DFT results

NbSe<sub>2</sub> [R-3m, rhombohedral]; rVV10; cell volume per atom: 23.1 Å³/atom [experiment: NbSe2 (P-6m2): volume 21.56 Å³/atom (diffraction)]
SrAl<sub>4</sub>O<sub>7</sub> [C2/c, monoclinic]; GGA-PBEsol; cell volume per atom: 13.1 Å³/atom [experiment: volume 13.03 Å³/atom (diffraction)]
Lu<sub>2</sub>CCl<sub>2</sub> [R-3m, rhombohedral]; rVV10 (remark: doubtful: it relaxed to a cell whose proportions differ from the given one's by over 8%); cell volume per atom: 20.5 Å³/atom
TlCu<sub>2</sub>Bi [Pmmn, orthorhombic]; N12; cell volume per atom: 20.5 Å³/atom
ordered Si<sub>0.5</sub>Ge<sub>0.5</sub> [P-3m1, trigonal]; Tersoff (force field); cell volume per atom: 21.3 Å³/atom
NaCdP [P-6m2]; GGA-PBEsol; cell volume per atom: 23.9 Å³/atom
VRuRhZn [F-43m]; MACE-MPA-0 (machine-learned potential); cell volume per atom: 13.6 Å³/atom
Al2Se2ClBr [Cm]; HSE06+D3; cell volume per atom: 29.7 Å³/atom
CaCoMnGe<sub>2</sub> [I-4m2, tetragonal], +0.5% (001) biaxial strain; PET-OMat-S (machine-learned potential); cell volume per atom: 17.2 Å³/atom
ordered Sc<sub>0.4</sub>In<sub>0.2</sub>Al<sub>0.4</sub>N [C2/m, monoclinic]; r²SCAN; cell volume per atom: 10.5 Å³/atom
IBr [P2<sub>1</sub>/c, monoclinic], at a pressure of 1 GPa; HSE06+D3(BJ) (remark: doubtful: it relaxed to a cell whose proportions differ from the given one's by over 8%); cell volume per atom: 33.5 Å³/atom
MgSc2GeO6 [P-3m1], -1.6% biaxial strain in the (0001) plane; r²SCAN; cell volume per atom: 11.9 Å³/atom
VNb<sub>3</sub>C<sub>2</sub>N<sub>2</sub> [P3m1, trigonal]; GGA-PBEsol; cell volume per atom: 10.4 Å³/atom
ordered Al<sub>0.75</sub>In<sub>0.25</sub>P<sub>0.75</sub>Sb<sub>0.25</sub> [Pmm2, orthorhombic]; GFN1-xTB (tight binding); cell volume per atom: 23.1 Å³/atom
YAlGa [P-6m2, hexagonal]; GAM (remark: doubtful: it relaxed to a cell whose proportions differ from the given one's by over 8%); cell volume per atom: 19.8 Å³/atom
wurtzite BeSe [P6<sub>3</sub>mc, hexagonal], +3% (11-20) biaxial strain; WC; cell volume per atom: 17.8 Å³/atom